DFT results

MgCdIn4O8 (F-43m), neutral Mg-on-In antisite, 28-atom cell by HSE03 => computed max. energy gap near EF 2.306 eV, computed HOMO-LUMO energy gap ΔEHL 0.056 eV, net μ_spin per cell 1 μ_B, largest atomic spin magnetic moment 0.254 μ_B
Sb₄S₃Se₃ (#6) by HSE06@PBE => computed max. energy gap near EF 1.419 eV, computed HOMO-LUMO energy gap ΔEHL 1.419 eV [measured: Sb4S3Se3 (alloy, Pnma): band gap 1.33 eV (nanostructure, optical absorption)]
Pb3CdSe2Te2 (R3m) by PBE => computed max. energy gap near EF 0.585 eV, computed HOMO-LUMO energy gap ΔEHL 0.585 eV
Cs₃ScV₂O₈ (#164) by vdW-DF-cx => computed max. energy gap near EF 3.060 eV, computed HOMO-LUMO energy gap ΔEHL 3.060 eV
LaYO3 (P3m1), Pb substituting for Y, 1 in 6 by HSE06@PBE => computed max. energy gap near EF 3.589 eV, computed HOMO-LUMO energy gap ΔEHL 0.825 eV, net μ_spin per cell 1 μ_B, largest atomic spin magnetic moment 0.183 μ_B
InAl3O6 (R3), neutral O vacancy (4-fold site), 40-atom cell by HSEsol => computed max. energy gap near EF 3.582 eV, computed HOMO-LUMO energy gap ΔEHL 3.582 eV
CoF₂ (#136), substitutional copper impurity at the cobalt site, -1.6% (001) epitaxial strain, dopant fraction 1/8 by HSE06 => computed max. energy gap near EF 2.339 eV, computed HOMO-LUMO energy gap ΔEHL 2.270 eV, net μ_spin per cell 22 μ_B, largest atomic spin magnetic moment 2.633 μ_B
HfGe₂Si₃N₈ (#5) by PBE0@PBE => computed max. energy gap near EF 4.156 eV, computed HOMO-LUMO energy gap ΔEHL 4.156 eV
MgZnO2 (P3m1) by LDA => computed max. energy gap near EF 1.390 eV, computed HOMO-LUMO energy gap ΔEHL 1.390 eV [measured: Mg0.5Zn0.5O (alloy): band gap 4.5 eV (film, metastable solid solution)]
AlInGaPSb₂ (#4) by B3LYP => computed max. energy gap near EF 1.210 eV, computed HOMO-LUMO energy gap ΔEHL 1.210 eV
MgZnTe2 (P-4m2), Cd substituting for Zn, 1 in 8 by r²SCAN => computed max. energy gap near EF 2.152 eV, computed HOMO-LUMO energy gap ΔEHL 2.152 eV
K₂CaC₂O₆ (#166), neutral potassium vacancy defect, supercell of 33 atoms by r²SCAN (remark: doubtful: the moment doesn't fit the electron count, so bands are partly filled on this k-mesh) => computed max. energy gap near EF 5.190 eV, computed HOMO-LUMO energy gap ΔEHL 0.000 eV
Ca₂Mn₃O₈ (#12), substitutional chromium impurity at the manganese site (site 2 of 2), 1/6 substitution by HSE06 => computed max. energy gap near EF 2.760 eV, computed HOMO-LUMO energy gap ΔEHL 2.760 eV, net μ_spin per cell 17 μ_B, largest atomic spin magnetic moment 2.980 μ_B
ScIn₃N₄ (#6), substitutional carbon impurity at the nitrogen site (site 3 of 4), 25% C doping by LDA => computed max. energy gap near EF 0.318 eV, computed HOMO-LUMO energy gap ΔEHL 0.000 eV
InGa₅Al₂N₈ (#119) by LDA => computed max. energy gap near EF 1.931 eV, computed HOMO-LUMO energy gap ΔEHL 1.931 eV
WMo₃Se₈ (#25), neutral selenium vacancy defect (site 1 of 4), supercell of 24 atoms by rev-vdW-DF2 => computed max. energy gap near EF 0.270 eV, computed HOMO-LUMO energy gap ΔEHL 0.270 eV
Cd₃S₂Se (#44), neutral cadmium vacancy defect (next to 2 S and 2 Se), supercell of 30 atoms by PBEsol => computed max. energy gap near EF 0.894 eV, computed HOMO-LUMO energy gap ΔEHL 0.894 eV
Be3ZnO4 (Amm2) by PBEsol+D3 => computed max. energy gap near EF 3.533 eV, computed HOMO-LUMO energy gap ΔEHL 3.533 eV
MgZnW₂O₈ (#3), neutral tungsten vacancy defect (site 2 of 2), supercell of 24 atoms by HSE06@PBE => computed max. energy gap near EF 3.264 eV, computed HOMO-LUMO energy gap ΔEHL 1.364 eV
HfSn₂S₅Se, substitutional phosphorus impurity at the sulfur site (site 3 of 5) in a sheet, 10% P doping by HSE06 (remark: doubtful: the k-mesh, or the interpolation on it, may be too coarse) => computed max. energy gap near EF 1.129 eV, net μ_spin per cell 0.000 μ_B, largest atomic spin magnetic moment 0.016 μ_B
Al3As2Sb (P3m1), Sn substituting for Sb, 1 in 4 by r2SCANh (remark: doubtful) => computed max. energy gap near EF 0.588 eV, net μ_spin per cell 0.000 μ_B, largest atomic spin magnetic moment 0.000 μ_B
Al₃B₅N₈ (#8), substitutional germanium impurity at the aluminum site (site 1 of 3), 1/6 substitution by HSE06 => computed max. energy gap near EF 2.122 eV, computed HOMO-LUMO energy gap ΔEHL 1.040 eV, net μ_spin per cell 1 μ_B, largest atomic spin magnetic moment 0.192 μ_B
GeSi₃O₈ (#10) by PBE0@PBE => computed max. energy gap near EF 6.268 eV, computed HOMO-LUMO energy gap ΔEHL 6.268 eV
ScZnAlO₄ (#74), neutral scandium-on-aluminum antisite defect, supercell of 28 atoms by LDA => computed max. energy gap near EF 3.585 eV, computed HOMO-LUMO energy gap ΔEHL 3.585 eV
α-Al2O3 (R-3c) by r²SCAN => computed max. energy gap near EF 6.686 eV, computed HOMO-LUMO energy gap ΔEHL 6.686 eV [measured: band gap 8.7 eV (α, single crystal)]
Sb₂S₃ (#12), substitutional magnesium impurity at the antimony site (3-fold site), 1/12 substitution by LDA => computed max. energy gap near EF 0.783 eV, computed HOMO-LUMO energy gap ΔEHL 0.000 eV [measured: undoped Sb2S3 (Pnma): band gap 1.62 eV]
InTe, 2D sheet by PBEsol => computed max. energy gap near EF 1.639 eV, computed HOMO-LUMO energy gap ΔEHL 1.639 eV
geikielite (MgTiO3) (R-3), Li substituting for Mg, 1 in 8 by HSEsol => computed max. energy gap near EF 4.820 eV, computed HOMO-LUMO energy gap ΔEHL 0.000 eV, net μ_spin per cell 1 μ_B, largest atomic spin magnetic moment 0.099 μ_B [measured: undoped MgTiO3 (R-3): band gap 3.7 eV (298 K)]
InAlO3 (C2/m) by HSE06@PBE => computed max. energy gap near EF 4.262 eV, computed HOMO-LUMO energy gap ΔEHL 4.262 eV
orthorhombic Sb2Se3 (Pnma), As substituting for Se (3-fold site), 1 in 24 by LDA => computed max. energy gap near EF 0.616 eV, computed HOMO-LUMO energy gap ΔEHL 0.000 eV [measured: undoped Sb2Se3 (orthorhombic, Pnma): band gap 1.2 eV]
ZnGa6SiN8 (P-42m), neutral N vacancy (next to 3 Ga and 1 Si), 32-atom cell by PBEsol => computed max. energy gap near EF 1.204 eV, computed HOMO-LUMO energy gap ΔEHL 0.000 eV
cubic BAs (F-43m), Ge substituting for B, 1 in 27 by PBEsol+D3(BJ) => computed max. energy gap near EF 0.997 eV, computed HOMO-LUMO energy gap ΔEHL 0.000 eV [measured: undoped BAs (cubic (zinc blende), F-43m): band gap 1.82 eV (single crystal, 300 K, UV-visible absorption)]